{"formula": "Cs2SiH6", "sg": "Fm-3m", "xc": "PET-OMAD-S (machine-learned potential)", "Voigt–Reuss–Hill shear modulus [GPa]": 8.01, "polycrystalline Young's modulus (Hill) [GPa]": 20.65, "elastic modulus C11 [GPa]": 26.15, "elastic modulus C12 [GPa]": 11.30, "elastic modulus C44 [GPa]": 8.43, "Poisson's ratio (Voigt–Reuss–Hill average)": 0.288}
{"formula": "tetragonal Na2I3BrF2", "sg": "No. 107", "xc": "PET-MAD-S 1.6 (machine-learned potential)", "remark": "without LO-TO splitting", "maximum zone-center phonon frequency (no LO-TO splitting) [cm-1]": 245}
{"formula": "Ti2Nb2MoNi", "sg": "P4mm", "case": "-1.5% biaxial strain in the (110) plane", "xc": "r2SCAN", "volume [A^3/atom]": 15.7}
{"formula": "monoclinic Al3B3N5P", "sg": "No. 8", "xc": "r2SCAN+D3(BJ)", "remark": "doubtful", "hole conductivity effective mass (directional harmonic mean) [m_e]": 0.526}
{"formula": "triclinic C12H36Cl12O6S6Tc3", "sg": "No. 2", "case": "at 3 GPa", "xc": "r2SCAN+rVV10", "remark": "without LO-TO splitting", "maximum zone-center phonon frequency (no LO-TO splitting) [cm-1]": 3210}
{"formula": "cubic InPd3", "sg": "No. 221", "xc": "PBEsol", "volume [A^3/atom]": 15.7}
{"formula": "rhombohedral NiTi3S6", "sg": "No. 148", "case": "ε_[1-100] = -1.5%, uniaxial", "xc": "r2SCAN", "volume [A^3/atom]": 16.8, "observed": "unstrained NiTi3S6 (R-3): volume = 16.95 Å³/atom (diffraction)"}
{"formula": "ζ′-SnAu5", "case": "-3% (11-20) biaxial strain", "xc": "PBEsol", "average DOS within approximately ±0.2 eV of the Fermi level [states/eV per atom]": 0.292, "average of the two in-plane principal stresses (tension taken as positive) [GPa]": -3.777}
{"formula": "tetragonal Sn7Fe5", "sg": "No. 107", "xc": "r2SCAN", "E_form [eV per atom]": 0.15}
{"formula": "monoclinic C2N4O4S3", "sg": "No. 15", "xc": "optB88-vdW", "effective mass of electrons [m_e]": 3.76}
{"formula": "rhombohedral Ir3Te2", "sg": "No. 155", "xc": "mBEEF", "average DOS within approximately ±0.2 eV of the Fermi level [states/eV per atom]": 0.651}
{"formula": "triclinic C12H10Cl2ZnN2O4", "sg": "No. 2", "case": "at the lattice parameters of C12H10Cl2HgN2O4", "xc": "SCAN+rVV10", "calculated E_g [eV]": 2.90}
{"formula": "hexagonal ReMoS4", "sg": "No. 187", "case": "at 1 GPa", "xc": "r2SCAN+rVV10", "relative volume variation [%]": -2.073}
{"formula": "spinel Ti2ZnO4", "xc": "r2SCAN", "volume [A^3/atom]": 10.8}
{"formula": "orthorhombic Hg3Mg2S2Te3", "sg": "No. 44", "case": "at 6 GPa", "xc": "PET-OMAD-S (machine-learned potential)", "volume [A^3/atom]": 21.9}
{"formula": "monoclinic SbIn3S4Te2", "sg": "No. 8", "case": "ε_[001] = +0.8%, uniaxial", "xc": "HSE06", "calculated direct gap E_g,dir [eV]": 2.322}
{"formula": "tetragonal MnNaKH6", "sg": "No. 129", "xc": "r2SCAN", "remark": "doubtful: it includes the strain energy of another functional's geometry", "energy relative to the F-43m ordering [meV/atom]": -8.014}
{"formula": "AgAlS2", "sg": "R3m", "xc": "AM05", "energy relative to the Ama2 phase [meV/atom]": -93.89}
{"formula": "rhombohedral Zn3Hg2S2Te3", "sg": "No. 160", "case": "ε_[1-100] = +3%, uniaxial", "xc": "N12", "calculated E_g [eV]": 0.00}
{"formula": "TaAu2", "sg": "Immm", "xc": "BEEF-vdW", "E_form [eV per atom]": 0.04}
{"formula": "HfNb6C2N5", "sg": "Imm2", "xc": "HISS", "average DOS within approximately ±0.4 eV of the Fermi level [states/eV per atom]": 0.311}
{"formula": "trigonal AlFe2", "sg": "No. 164", "xc": "r2SCAN", "average DOS within approximately ±0.2 eV of the Fermi level [states/eV per atom]": 0.365, "mean magnitude of the group velocity on the Fermi surface [10⁵ m/s]": 6.001, "spin polarization near the Fermi level [%]": -13.16, "Voigt–Reuss–Hill shear modulus [GPa]": 83.73, "polycrystalline Young's modulus (Hill) [GPa]": 212.8, "elastic modulus C11 [GPa]": 302.8}
{"formula": "rhombohedral Y4SeS2", "sg": "No. 166", "xc": "r2SCAN+rVV10", "theoretical density [g/cm3]": 4.938, "mean distance to the closest neighbouring atom [Å]": 2.746, "unit-cell edge length a [Å]": 3.893, "c-axis lattice parameter [Å]": 38.33, "mean distance between the Y site and its first-shell neighbors [Å]": 2.786}
{"formula": "orthorhombic VNbN2", "sg": "No. 25", "xc": "SevenNet-0 (machine-learned potential)", "lowest optical-branch frequency at the BZ center (negative for an imaginary mode) [cm-1]": 116.5}
{"formula": "monoclinic TiHfS3Se", "sg": "No. 8", "case": "shear strain of +3.6% between the [001] and [010] directions", "xc": "r2SCANh", "calculated E_g [eV]": 0.87}
{"formula": "BaZn2Si", "sg": "P63/mmc", "xc": "PBEsol", "average DOS within approximately ±0.2 eV of the Fermi level [states/eV per atom]": 0.542}
{"formula": "C4H8N3O4As", "sg": "P1", "case": "at 0.5 GPa", "xc": "r2SCAN+D3(BJ)", "remark": "doubtful", "effective mass of electrons [m_e]": 4.56}
{"formula": "tetragonal Li10SiP2Se12", "sg": "No. 105", "case": "ε_[100] = +0.5%, uniaxial", "xc": "r2SCAN", "ΔE vs. the undeformed cell [meV/atom]": 0.045, "uniaxial stress (+ tensile, − compressive) [GPa]": 0.131}
{"formula": "C7H5P", "sg": "Pc", "case": "+0.5% uniaxial strain along [010]", "xc": "HSE06+D3", "remark": "doubtful: the cell may not be fully relaxed", "calculated direct gap E_g,dir [eV]": 4.169, "hole conductivity effective mass (directional harmonic mean) [m_e]": 2.744, "ΔE vs. the undeformed cell [meV/atom]": -0.066, "uniaxial stress (+ tensile, − compressive) [GPa]": -0.016}
{"formula": "hexagonal In3ScC3", "sg": "No. 194", "xc": "SG4", "volume [A^3/atom]": 15.1}
{"formula": "cubic MnAgF3", "sg": "No. 221", "case": "at the lattice parameters of AgZnF3", "xc": "r2SCAN", "average DOS within approximately ±0.2 eV of the Fermi level [states/eV per atom]": 0.181, "spin polarization near the Fermi level [%]": 73.88, "maximum spin magnetic moment on a single atom [μB]": 4.475}
{"formula": "trigonal In3Ni2", "sg": "No. 164", "case": "ε_[0001] = +1.2%, uniaxial", "xc": "r2SCAN", "average transverse strain [%]": -0.295}